DFT results

crystal	space group	system	functional	remark	result	experiment
GeSiO3	R-3	-	DFT (LDA)	doubtful: it relaxed to a cell whose proportions differ from the given one's by over 8%; without LO-TO splitting	ω_max(Γ) 785 cm-1	-
ScZnNiIn intermetallic	F-43m, No. 216	-	DFT-PBEsol	-	mean atomic volume 15.9 Å³ per atom	-
Ca2GaIO6	R3	-	DFT-HSE06	-	density ρ 4.115 g/cm^3; ⟨dNN⟩ 1.911 angstrom; a-axis lattice constant 5.640 angstrom; c-axis length 16.38 angstrom; mean bond length between the Ga site and its 3 nearest neighbours 1.781 angstrom	-
SnGe5S2Te4	Cm	-	DFT-PBEsol	-	ΔHf -0.17 eV atom⁻¹	-
W3Rh intermetallic	Pm-3m, No. 221	-	SCAN	-	mean atomic volume 15.0 Å³ per atom	-
Li2O (lithium oxide)	Pnma, No. 62	-1% uniaxial strain along [010]	DFT-PBEsol	without LO-TO splitting	ω_max(Γ) 672 cm-1	unstrained Li2O (antifluorite, Fm-3m): highest zone-centre phonon 520 cm⁻¹ (powder, Raman spectroscopy)
CsGaSbH	P3m1	-	TASK	-	CBM effective mass 0.09 m_0	-
Mg2Sc2Pt4B	I4/mmm	-	MGGAC	-	calculated band gap 0.00 eV	-
lanthanum platinum selenide La2PtSe	R-3m, No. 166	-	DFT-r2SCAN	-	density of states within about 0.2 eV of the Fermi energy 0.601 states/eV per atom; average vF 2.814 10⁵ m/s	-
AuInBi intermetallic	P6_3mc, No. 186	-	AM05	-	mean atomic volume 26.1 Å³ per atom	-
CdAlGaSe3Te	P1, No. 1	+3% biaxial strain in the (100) plane, other dimensions held	DFT-PBEsol	-	ε(0) 10.7	-
magnesium mercury zinc oxide Mg4HgZnO6	P-3m1, No. 164	-	mBJ	-	CBM effective mass 0.87 m_0	-
YCuGa5 intermetallic	P4/mmm, No. 123	-	SevenNet-l3i5 (machine-learned potential)	-	wavenumber of the lowest-lying optical phonon at the Brillouin zone centre (negative if imaginary) 44.35 cm-1	-
SrSnSeO6	P312, No. 149	on the lattice of CaSnSeO6	r2SCANh	-	calculated band gap 4.14 eV	-
AlBNP	Pmm2, No. 25	-3% biaxial strain in the (010) plane	r2SCAN-L	-	mean atomic volume 10.8 Å³ per atom	-
gold indium aluminum telluride AuIn4AlTe8	P-42m, No. 111	-	PET-OMAD-S (machine-learned potential)	-	mean atomic volume 33.2 Å³ per atom	-
Au3GaBi2 intermetallic	I4/mmm, No. 139	on the lattice of Au3SnBi2	DFT-r2SCAN	-	⟨dNN⟩ 2.769 angstrom; mean bond length between the Ga site and its 6 nearest neighbours 2.819 angstrom	-
beryllium copper aluminum telluride Be2CuAlTe4	I-42m, No. 121	-	DD-r2SCANH	-	calculated band gap 2.55 eV	-
SmLa2O4Br	P4/mmm, No. 123	-	MACE-MPA-0 (machine-learned potential)	-	mean atomic volume 19.6 Å³ per atom	-
TaCu3 intermetallic	Fm-3m, No. 225	-	EAM (force field)	-	mean atomic volume 13.1 Å³ per atom	-
SnS (tin monosulfide)	Cmc2_1, No. 36	at 4 GPa	DFT-HSE06	-	calculated band gap 0.62 eV	SnS (orthorhombic, Pnma) at ambient pressure: band gap 1.08 eV
GeH3Cl (chlorogermane)	Cmc2_1, No. 36	at 6 GPa	HSE06+D3	-	calculated band gap 5.77 eV	-
SrCuGe	P63/mmc	+1.6% biaxial strain in the (11-20) plane	DFT-r2SCAN	-	ε⊥ (normal to the (11-20) plane) -1.211 %	-
PdSiF6	R-3m, No. 166	-	DFT-PBEsol	without LO-TO splitting	ω_max(Γ) 730 cm-1	-